First-principles data

cadmium indium sulfide (#40) | r2SCAN | volume 26.2 Å³ per atom [expt.: CdIn2S4 (Fd-3m): volume 22.48 Å³/atom (diffraction)]
Sc$_3$AlIn$_2$N$_6$ (#12) | PBEsol | volume 11.1 Å³ per atom